Computed values

r2SCAN run on hexagonal CsZnAs (P6_3/mmc, hexagonal) finished: average volume per atom = 30.8 Å3/atom
HSE06 run on Al7P2As3Sb2 (R3m) finished: calculated energy gap = 0.94 eV
r2SCAN run on tetragonal Ca10CuAg (I4/mmm, tetragonal), +2.4% biaxial strain in the (110) plane (remark: without LO-TO splitting) finished: highest phonon wavenumber at q = 0 (without LO–TO splitting) = 180 cm^-1
PET-OMAD-S (machine-learned potential) run on orthorhombic ordered GaAs0.4Sb0.6 (Imm2, orthorhombic) finished: lattice thermal conductivity (κxx + κyy + κzz)/3 at 300 K = 15.81 W/m-K, mean κ_lat of the monoisotopic crystal at T = 300 K = 16.03 W/m-K
HSE12 run on monoclinic ordered Sr1.5Ca1.5Ag2Zn (C2/m, monoclinic) finished: calculated energy gap = 0.00 eV
HSE06 run on orthorhombic WTaAl2 (Cmmm, orthorhombic) (remark: without LO-TO splitting) finished: highest phonon wavenumber at q = 0 (without LO–TO splitting) = 361 cm^-1
PBEsol run on orthorhombic tantalum monohydride (Cccm, orthorhombic) finished: electron-phonon resistivity at 300 K = 8.8 micro-ohm cm
r2SCAN run on tetragonal ordered IrNiGe0.5Si0.5 (P4mm, tetragonal) finished: E_form = -0.31 eV/atom
SG4 run on rhombohedral strontium hexafluoroplumbate (R-3, rhombohedral) finished: elastic stiffness c33 = 21.73 GPa, elastic stiffness c44 = 13.91 GPa, VRH Poisson's ratio = 0.059, longitudinal wave velocity of the polycrystalline aggregate = 2.191 km s⁻¹, transverse wave speed cT in a polycrystalline solid = 1.500 km s⁻¹, Debye temperature derived from elastic moduli = 174.3 K
AM05 run on InSnF5 (Immm), -0.75% biaxial strain in the (001) plane finished: calculated smallest direct gap = 2.261 eV
TPSSh run on triclinic ordered RuAl0.75In2.25 (P1, triclinic), +1.2% biaxial strain in the (001) plane finished: calculated energy gap = 0.29 eV
PET-OMat-S+D3(BJ) (machine-learned potential) run on monoclinic ZrTeSe4 (C2/m, monoclinic) finished: softest optical mode frequency at q = 0 (negative if unstable) = 42.42 cm^-1
HSE06 run on Cd2ZnSe3 (I-4m2), at 3 GPa finished: calculated energy gap = 1.83 eV [lab value: Cd2ZnSe3 (alloy, P63mc) at ambient pressure: band gap = 1.99 eV (295 K, photoluminescence)]
PBEsol run on tetragonal NbNi2Zn3 (P4/mmm, tetragonal) finished: calculated energy gap = 0.00 eV
HSE06 run on tetragonal TaSb2N3 (P4/mmm, tetragonal) finished: incompressibility = 174 GPa
rev-vdW-DF2 run on trigonal Mg2SeI2 (P-3m1, trigonal) finished: average volume per atom = 28.3 Å3/atom